crystal; space group; case; functional; remark; result; observed
α-GeSe; -; Bi substituting for Se, 1 in 16; DFT-r2SCAN; -; "theoretical widest gap near the Fermi level 0.705 eV; theoretical gap between filled and empty levels 0.000 eV"; undoped GeSe (Pnma): band gap = 1.0 eV (single crystal, optical absorption)
triclinic SnAu2F8; P-1, No. 2; ultrathin sheet, 2 layers; r2SCAN+D3(BJ); -; electron affinity 7.26 eV; -
rhombohedral Po; R-3m, No. 166; -; DFT-PBEsol; -; volume 35.7 Å³ per atom; volume = 36.61 Å³/atom (diffraction)
monoclinic Au4Cu3In; C2/m, No. 12; neutral Cu antisite on the In site, 32-atom cell, from the pure elements; DFT (LDA); doubtful: it includes the strain energy of another functional's geometry; defect formation energy 0.97 eV; -
monoclinic MgPbBr4; P2/m, No. 10; -; MACE-MPA-0+D3(BJ) (machine-learned potential); -; bulk modulus 16 GPa; -
orthorhombic Ag2BiO3; Pnn2, No. 34; Br substituting for O (site 1 of 3), 1 in 12; DFT (LDA); -; "net spin moment of the cell 0.988 μB; largest spin moment on one atom 0.142 μB"; -
orthorhombic Ti3W; Cmcm, No. 63; -; r2SCAN+SOC; -; density of states within about 0.2 eV of the Fermi level 1.433 states/eV per atom; -
trigonal TaNb3V2C3; P3m1, No. 156; neutral missing Ta atom, 36-atom cell, from the pure elements; DFT-HSE06; doubtful: it includes the strain energy of another functional's geometry; defect formation energy 5.24 eV; -
rhombohedral In3Se4; R-3m, No. 166; Sb substituting for In (6-fold site), 1 in 12; r2SCAN+rVV10; -; substitution energy 1.39 eV; -
hexagonal VW2CN2(11-20) surface; P-6m2, No. 187; 8.5 Å film; DFT-PBEsol; -; density of states within about 0.2 eV of the Fermi level 0.425 states/eV per atom; -
monoclinic Sc2HfSiO7; Cm, No. 8; neutral missing O atom (site 2 of 5), 44-atom cell, from the pure elements; SevenNet-0 (machine-learned potential); -; defect formation energy 6.84 eV; -
monoclinic Ag3BiTe4; C2/m, No. 12; neutral Ag antisite on the Te site (next to 5 Ag and 1 Bi), 24-atom cell; DFT-HSE06; -; density of states within about 0.4 eV of the Fermi level 0.345 states/eV per atom; -
hexagonal Sc3CuZn3Si2(10-10) surface; P-62m, No. 189; 16.6 Å film; r2SCAN+D3(BJ); -; density of states within about 0.2 eV of the Fermi level 0.390 states/eV per atom; -
tetragonal MgCo2B2(100) surface; I4/mmm, No. 139; 3.4 Å film; DFT (LDA); doubtful: it includes the strain energy of another functional's geometry; surface energy 2.79 J/m²; -
IrPdGe2; Pmn21; (100) surface, 5.4 Å film; DFT-HSE06; -; work function 4.70 eV; -
CdZn3Se2Te2; Amm2; -; PET-OMat-S+D3(BJ) (machine-learned potential); -; bulk modulus 51 GPa; -
Hf5ZrS2Se10; P1; -; GW (G₀W₀@r2SCAN); -; theoretical band gap 1.37 eV; -
orthorhombic Hf2IrSi2(100) surface; Immm, No. 71; 7.5 Å film; DFT-PBEsol; -; surface energy 2.72 J/m²; -
CuSiAsS; R3m; (11-20) surface, 7.5 Å film; DFT-PBEsol; -; surface energy 0.62 J/m²; -
trigonal Mn2PtNi9; P-3m1, No. 164; -; SevenNet-0 (machine-learned potential); without LO-TO splitting; top optical phonon 271 cm⁻¹; -
monoclinic HfTiZr2S8; C2, No. 5; -; HSE06+D3; -; "density 4.165 g/cm³; mean distance to the nearest neighbour 2.477 Å; lattice constant a 11.92 Å; lattice constant b 7.176 Å; lattice constant c 6.204 Å; β of the conventional cell 90.02 °"; -
orthorhombic Ag2HgSnSe2Te2; Fmm2, No. 42; Ga substituting for Sn, 1 in 4; DFT-HSE06; -; density of states within about 0.4 eV of the Fermi level 0.188 states/eV per atom; -
tetragonal YAsTe; P4/nmm, No. 129; neutral missing Y atom, 48-atom cell, from the pure elements; r2SCAN+SOC; doubtful: it includes the strain energy of another functional's geometry; defect formation energy 5.58 eV; -
hexagonal ordered InP0.5As0.5(11-20) surface; P-6m2, No. 187; 7.7 Å film; DFT-HSE06; doubtful; work function 5.69 eV; -
tetragonal Nd2Bi3SbO8I2; I4mm, No. 107; -; DFT-PBEsol; -; volume 18.2 Å³ per atom; -
orthorhombic CsNa2Bi; Pmmn, No. 59; Ge substituting for Bi, 25% Ge; DFT-HSE06; -; theoretical gap between filled and empty levels 0.000 eV; -
In3GaAl6As6Sb4; C2; -; PET-OMat-S+D3(BJ) (machine-learned potential); -; volume 27.0 Å³ per atom; -
Pd5Au2Cu; Pbam; Ni substituting for Pd (site 3 of 3), 1 in 20; r2SCAN+rVV10; -; "density of states within about 0.4 eV of the Fermi level 0.885 states/eV per atom; spin polarisation near the Fermi level -6.48 %; largest spin moment on one atom 1.217 μB"; -
La8Sb5S3; R-3m; -; DFT-PBEsol; -; volume 30.1 Å³ per atom; -
trigonal Li2SiF6; P321, No. 150; -; SevenNet-l3i5+D3(BJ) (machine-learned potential); -; volume 9.9 Å³ per atom; -
orthorhombic H2HgNCl; Pmma, No. 51; neutral N self-interstitial, 40-atom cell, from the pure elements; rVV10; -; defect formation energy 2.49 eV; -
monoclinic Ga5AlAsSb5; Pm, No. 6; neutral Al antisite on the Ga site (site 1 of 5), 24-atom cell; DFT (LDA); -; theoretical gap between filled and empty levels 0.019 eV; -